At the optB88-vdW level, GeSb2S4 [I-4m2] shows a formation energy of -0.33 eV per atom.

At the MACE-MPA-0+D3(BJ) (machine-learned potential) level, ordered MgS$_{0.5}$Se$_{0.5}$ [P-4m2, No. 115] (-2% biaxial strain in the (001) plane) shows a V/N of 24.0 Å³ per atom.

According to GGA-PBE, ordered Hf$_{0.25}$Zr$_{0.25}$Ti$_{0.5}$O$_{2}$ [Pm, No. 6] (-1% biaxial strain in the (001) plane) has an E(ε) − E(0) of 2.280 meV per atom and an average in-plane stress (tensile positive) of -2.915 GPa.

According to GGA-PBE, ScGaO$_{3}$ [R3c, No. 161] (+0.8% uniaxial strain along [11-20]) has a ⟨ε$_{⊥}$⟩ of -0.262 %.

At the rev-vdW-DF2 level, BiCr$_{2}$Br$_{2}$I [Pmm2, No. 25] shows an electronic density of states near the Fermi level (within about 0.2 eV) of 0.468 states/eV per atom, a DOS spin polarization near E$_{F}$ of 83.20 % and a largest local magnetic moment (spin contribution) of 3.393 μ_B.

According to r²SCAN, a sheet of V2MoO8 (+1% uniaxial strain along a shortest lattice vector, other dimensions held) has a hole effective mass m$_{h}$* harmonically averaged over directions of 5.475 m_0, an E(ε) − E(0) of 0.831 meV per atom and a uniaxial stress (tension positive) of 0.880 N/m.

At the PET-MAD-S 1.6 (machine-learned potential) level, Cu$_{3}$InO$_{2}$ [P2, No. 3] (+2.4% biaxial strain in the (001) plane) shows a V/N of 15.3 Å³ per atom.

At the GGA-PBE level, zinc-blende AlAs [F-43m] (-3% biaxial strain in the (001) plane) shows a calculated band gap E$_{g}$ of 1.24 eV. When unstrained AlAs (F-43m) is measured, the band gap is 2.17 eV (300 K, indirect).

At the GGA-PBE level, Ni2InSb [P4/mmm] (remark: doubtful) shows an electronic density of states near the Fermi level (within about 0.2 eV) of 0.523 states/eV per atom.

According to r²SCAN, CsCl-type MgPd [Pm-3m] (remark: doubtful) has an average v$_{F}$ of 6.388 10⁵ m/s.

According to MACE-MPA-0 (machine-learned potential), Ni$_{6}$PtFe [Pmm2, No. 25] has a formation energy of -0.05 eV per atom.

At the PET-OMat-S (machine-learned potential) level, PdPtNb$_{6}$ [P4/mmm, No. 123] shows a V/N of 17.5 Å³ per atom.

According to GGA-PBEsol, GeHf2O6 [C2] has a density of 5.744 g/cc, a nearest-neighbor distance averaged over all atoms of 1.838 Å, a unit-cell edge length a of 9.381 Å, a b lattice parameter of 6.153 Å, a cell length c of 5.526 Å and a β (conventional cell) of 107.7 degrees.

According to GGA-PBEsol, a sheet of Fe2SbPSe6 has a nearest-neighbor distance averaged over all atoms of 2.332 Å, a vertical distance between the top and bottom atoms of 3.341 Å, a unit-cell edge length a of 6.227 Å and a mean Fe-site bond distance (CN = 6) of 2.389 Å.

According to GLLB-SC, ordered Cd$_{0.75}$Hg$_{0.25}$S$_{0.75}$Se$_{0.25}$ [Pm, No. 6] (+1.5% uniaxial strain along [001]) has a calculated minimum direct energy gap of 1.258 eV.

At the GGA-PBEsol level, ordered AlP$_{0.8}$As$_{0.2}$ [Imm2, No. 44] (-3% uniaxial strain along [100], other dimensions held) shows a nearest-neighbor distance averaged over all atoms of 2.351 Å, a shortest As nearest-neighbour distance of 2.404 Å and a largest As–ligand distance in the first coordination shell of 2.432 Å.

According to GGA-PBE, Zn$_{5}$HgS$_{4}$Se$_{2}$ [Cm, No. 8] (+0.5% biaxial strain in the (001) plane) has an average electron effective mass of 0.11 m_0.

According to GGA-PBE, ordered Zr$_{0.75}$Ti$_{0.25}$O$_{2}$ [Amm2, No. 38] has a V/N of 11.3 Å³ per atom.

According to r²SCAN, CdSe [Fm-3m, No. 225] has a V/N of 22.9 Å³ per atom. Measurements on CdSe (P63mc) find a volume of 28.05 Å³/atom (diffraction).

According to PET-OMat-S (machine-learned potential), Fe2PtNi [I4/mmm] has a single-crystal elastic constant C44 of 186.6 GPa, a VRH Poisson's ratio of -0.024, a longitudinal acoustic velocity (polycrystalline average) of 4.460 km/s, a transverse elastic wave velocity in the polycrystal of 3.190 km/s and a Debye temperature (elastic) of 451.6 K.

According to MACE-MPA-0 (machine-learned potential), ZrHfCN [P2$_{1}$/m, No. 11] (remark: without LO-TO splitting) has an ω$_{max}$(Γ) of 576 cm^-1.

At the PBE+D3(BJ) level, Mo$_{2}$WTaS$_{8}$ [Imm2, No. 44] (+1.2% biaxial strain in the (010) plane) shows a calculated band gap E$_{g}$ of 0.00 eV.

According to r2SCAN+rVV10, BaTi2O5 [C2] (remark: doubtful: it includes the strain energy of another functional's geometry) has a formation energy of -3.45 eV per atom.

According to PET-OMat-S (machine-learned potential), ZrRu2N3 [P-3m1] has a V/N of 10.4 Å³ per atom.

According to r²SCAN, Pb$_{3}$Si$_{5}$ [Pmm2, No. 25] (+2% biaxial strain in the (001) plane) has a V/N of 27.4 Å³ per atom.

According to vdW-DF-cx, Zr3Sc [Pm-3m] (+2.25% shear strain between [110] and [001]) (remark: doubtful: it includes the strain energy of another functional's geometry) has an E(ε) − E(0) of 1.599 meV per atom.

At the HSE06@PBE level, Al$_{3}$Ga$_{2}$InN$_{6}$ [Cm, No. 8] shows a calculated band gap E$_{g}$ of 3.06 eV.

At the GGA-PBEsol level, CdAs$_{2}$O$_{6}$ [P-31m, No. 162] (+1% biaxial strain in the (0001) plane) shows a static dielectric constant of 11.5.

At the HSE level, LuLaO$_{3}$ [P3m1, No. 156] shows a calculated band gap E$_{g}$ of 5.71 eV. As measured, LuLaO3 (perovskite, Pnma) has an optical gap of 5.6 eV.

According to GGA-PBE, ordered In$_{0.5}$Al$_{0.5}$N [R3m, No. 160] has a V/N of 13.2 Å³ per atom.

According to r²SCAN, ordered Hf$_{0.5}$Zr$_{0.5}$N [P-6m2, No. 187] has an electronic density of states near the Fermi level (within about 0.2 eV) of 0.726 states/eV per atom and an average v$_{F}$ of 2.970 10⁵ m/s.

At the GGA-PBE level, ordered Cd$_{0.75}$Mg$_{0.25}$S$_{0.75}$Se$_{0.25}$ [P3m1, No. 156] shows a calculated band gap E$_{g}$ of 1.00 eV.